{"compound": "HfSi₂N₄", "space_group": "I4̄2d", "method": "DFT (PBE)", "V/N [A^3/atom]": 10.5}
{"compound": "Zr₂CaBaO₆", "space_group": "P4/mmm", "method": "DFT (PBEsol)", "V/N [A^3/atom]": 14.2}
{"compound": "TiCr₂S₄", "space_group": "C2/m", "method": "MACE-MPA-0 (machine-learned potential)", "V/N [A^3/atom]": 17.1}
{"compound": "Rb₂Se₃", "space_group": "Cmc2₁", "method": "DFT (PBEsol)", "V/N [A^3/atom]": 32.2, "experimental value": "volume 34.02 Å³/atom (diffraction)"}